Computed values

PdAu [R-3m] by DFT (r2SCAN) → phonon-limited basal-plane resistivity at room temperature 4.282 micro-ohm cm, ρph(300 K) along c 3.503 micro-ohm cm, electron-phonon coupling parameter 0.149, electronic mean free path ℓ at room temperature 34.23 nm [lab value: PdAu (alloy, Fm-3m): resistivity = 23.53 μΩ cm (293 K, recommended value from a critical evaluation of measurements)]
Sc2Ge [P63/mmc] by SevenNet-l3i5 (machine-learned potential) → elastic constant C44 21.65 GPa, νH 0.434, vL (polycrystal) 4.401 km/s, shear sound speed (polycrystalline) 1.498 km/s, ΘD (elastic) 188.1 K
rutile SnO2 [P42/mnm] by hybrid DFT (HSE06) → lowest zone-centre optic mode frequency (negative when imaginary) 129.1 1/cm
Ca2SrTi2O7 [I4/mmm], on the lattice of Ca2SrHf2O7 by DFT (r2SCAN) → lowest zone-centre optic mode frequency (negative when imaginary) -240.6 1/cm, average ε∞ 4.929, mean long-wavelength refractive index 2.220, optical anisotropy Δn (ne − no) -0.020
LuNbGe4 [Amm2] by PET-OMAD-S (machine-learned potential) → mean atomic volume 17.7 Å³ per atom
Cu2SnGeP4 [I-4] by MACE-MPA-0 (machine-learned potential) → lowest zone-centre optic mode frequency (negative when imaginary) 80.87 1/cm
MgPb2As2 [C2/m] by MACE-MPA-0 (machine-learned potential) → mean atomic volume 27.4 Å³ per atom
CuCdGaTe3 [Cm] by DFT (r2SCAN) → effective mass of electrons 0.06 mₑ